Calculated properties

Crystal; Space group; Case; Functional; Remark; Magnetic moment [μB/atom]; observed
VTa2NbO8; Imm2; -; HSE06; -; 0.3; -
monoclinic Cu3GeO4; #8; -; vdW-DF-cx; -; 0.0; -
rhombohedral FeBiO3; #161; +3% biaxial strain in the (0001) plane; MS2; -; 0.0; FeBiO3 (perovskite): saturation moment per atom = 0.01 μB (in a saturating field, 5 K, weak ferromagnetism of canted antiferromagnet, epitaxial film, SQUID magnetometry)
trigonal NiCoFe; #156; -; LDA; -; 1.6; Fe0.3333Co0.3333Ni0.3333 (alloy, Fm-3m): saturation moment per atom = 1.7 μB (5 K, SQUID magnetometry)
MgFe2B2; I4/mmm; -; r2SCAN+rVV10; not the ground state; 0.6; -
hexagonal CrCsCl3; #194; -; r²SCAN; -; 0.8; -
Sr2VTeO6; R-3m; -; r²SCAN; -; 0.0; -
FeNiB; Ima2; at 8 GPa; PBEsol; -; 0.7; -
rhombohedral Cu2NiCo2; #160; -1% biaxial strain in the (0001) plane; PBEsol; -; 0.7; -
cubic CoFe; #221; on the lattice of FePd; PBEsol; -; 2.4; unstrained CoFe (CuZn type, Pm-3m): saturation moment per atom = 2.35 μB (0 K, ordered state)
orthorhombic NiCo11Mo2Ta2; #38; -0.75% biaxial strain in the (001) plane; PBEsol; -; 0.1; -
orthorhombic Fe2Cr; #69; +0.5% biaxial strain in the (001) plane; PBEsol; -; 0.0; -
tetragonal TaRuBa2O6; #123; +3.6% biaxial strain in the (001) plane; LDA; -; 0.1; -
PtNi6Al; P4/mmm; -; revTPSS; -; 0.3; -
hexagonal Co3Ti3Ge2Si; #189; -1% biaxial strain in the (0001) plane; LDA; -; 0.0; -
tetragonal FeMnSr2O6; #123; -1.6% biaxial strain in the (100) plane; PW91; -; 0.7; -
FeGa2Te4; P-42m; +1% biaxial strain in the (001) plane; PBE; -; 0.0; -
orthorhombic V2TiHfO8; #44; -0.8% biaxial strain in the (001) plane; PBE+rVV10L; -; 0.2; -
tetragonal Ti2ZrNbO8; #115; -; PBEsol; -; 0.1; -
Ag2CoSn; Fm-3m; -; PBE; doubtful: the run may have ended in a false, metastable or unconverged electronic or spin state; 0.4; -
cubic SnFe3; #225; spins alternating (110) planes; PBEsol; -; 0.0; SnFe3 (P63/mmc): saturation moment per atom = 1.7 μB (single crystal, 2 K, SQUID magnetometry)
orthorhombic CrVO4; Cmcm; +0.8% biaxial strain in the (010) plane; PBEsol; not the ground state; 0.5; -
tetragonal GaMnNi2; #139; -1.5% uniaxial strain along [100]; PBEsol; -; 1.0; unstrained GaMnNi2 (phase not stated): saturation moment per atom = 1.04 μB (ground-state moment)
tetragonal Mn2Na2AsP; #99; -; r²SCAN; not the ground state; 0.8; -